Task: estimate the PBEsol result for ordered Cd<sub>0.5</sub>Zn<sub>0.5</sub>PbAs<sub>2</sub> (space group I-4).
Answer: density of states within about 0.2 eV of the Fermi level 0.081 states/eV per atom, shear modulus (Hill average) 21.96 GPa, Young's modulus (Hill average) 57.75 GPa, elastic constant C11 69.31 GPa, elastic constant C12 43.12 GPa and elastic constant C13 42.57 GPa

Q: What does PBEsol give for ilmenite-type CaPbO<sub>3</sub> (remark: without LO-TO splitting)?
A: The top optical phonon is 536 cm-1.

Task: estimate the PBEsol result for Al2 Fe3 Ti1 (space group P4/mmm).
Answer: lattice constant a 2.884 Å, lattice constant c 8.544 Å, density 6.296 g/cm³ and mean distance to the nearest neighbour 2.481 Å

Q: What does PBEsol give for polar orthorhombic HfO<sub>2</sub> (space group Pca2<sub>1</sub>) (-1.5% uniaxial strain along [001])?
A: The volume is 10.8 Å³/atom.
As measured, unstrained HfO2 (P21/c) has a volume of 11.53 Å³/atom (diffraction).